DFT results

When ZrMoN2 (zirconium molybdenum nitride) in P-6m2 is calculated with DFT (PBEsol), the bulk modulus B0 is 304 GPa. When NaLiS (sodium lithium sulfide) in F-43m is calculated with DFT (PBE), the bulk modulus B0 is 33 GPa. Measurements on Rh (Fm-3m) find a bulk modulus of 280.1 GPa (fcc). We ran DFT-LDA on Rh and found that its bulk modulus B0 is 320 GPa. Experimentally, Mo (Im-3m) has a bulk modulus of 272.5 GPa (300 K). We ran DFT (PBEsol) on Mo in Im-3m and found that its bulk modulus B0 is 281 GPa. When AlAsB2P2 in I-4m2 is calculated with DFT (PBEsol), the bulk modulus B0 is 124 GPa. We ran PET-OMAD-S (machine-learned potential) on CsCaH3 (cesium calcium hydride) in Pm-3m and found that its bulk modulus B0 is 24 GPa. Experimentally, Zn (P63/mmc) has a bulk modulus of 58 GPa. When hcp Zn in P63/mmc is calculated with r2SCAN meta-GGA, the bulk modulus B0 is 76 GPa. When Na (Im-3m) at ambient pressure is measured, the bulk modulus is 6.8 GPa (experimental value quoted from Kittel's table). We ran DFT-LDA on bcc Na (at p = 4 GPa) and found that its bulk modulus B0 is 23 GPa. When Ti3AlGe in Pm-3m is calculated with DFT (PBEsol), the bulk modulus B0 is 97 GPa. When intermetallic TaCuNiAl in P4mm is calculated with DFT (PBEsol), the bulk modulus B0 is 182 GPa. When intermetallic TaWMoRh in F-43m is calculated with DFT (PBEsol), the bulk modulus B0 is 274 GPa. We ran DFT (PBEsol) on ordered In0.5Sc0.5N in R3m and found that its bulk modulus B0 is 142 GPa. Measurements on Al2Ca (Fd-3m) find a bulk modulus of 47 GPa. When MgCu2-type Al2Ca is calculated with PET-OMAD-S (machine-learned potential), the bulk modulus B0 is 54 GPa. When CdSe (wurtzite, P63mc) at ambient pressure is measured, the bulk modulus is 53 GPa. When zinc-blende CdSe (at p = 4 GPa) is calculated with DFT (PBEsol), the bulk modulus B0 is 70 GPa. We ran DFT (PBEsol) on intermetallic Al3Pb in Pm-3m and found that its bulk modulus B0 is 57 GPa. We ran PET-MAD-S 1.6 (machine-learned potential) on TiZr2NbN4 in P-6m2 and found that its bulk modulus B0 is 240 GPa. In experiments on B2Sc (P6/mmm), the bulk modulus is 196 GPa (powder, high-pressure X-ray diffraction). When AlB2-type B2Sc in P6/mmm is calculated with DFT (PBEsol), the bulk modulus B0 is 201 GPa. When BPSe4 in I-4 is calculated with MACE-MPA-0 (machine-learned potential), the bulk modulus B0 is 27 GPa. We ran MACE-MPA-0 (machine-learned potential) on ordered Ta0.5Nb0.5C in P4/mmm and found that its bulk modulus B0 is 362 GPa. We ran PET-MAD-S 1.6 (machine-learned potential) on intermetallic AgCuAl2 in P3m1 and found that its bulk modulus B0 is 98 GPa. When SrLaBi in Imm2 is calculated with SevenNet-0 (machine-learned potential), the bulk modulus B0 is 34 GPa. We ran DFT (PBEsol) on CaGaHSi in P3m1 ((0001) biaxial strain, ε = -1.5%) and found that its bulk modulus B0 is 66 GPa. We ran DFT-LDA on intermetallic RhCuAl in F-43m and found that its bulk modulus B0 is 163 GPa. We ran DFT (PBEsol) on antifluorite K2S (at p = 8 GPa) and found that its bulk modulus B0 is 52 GPa.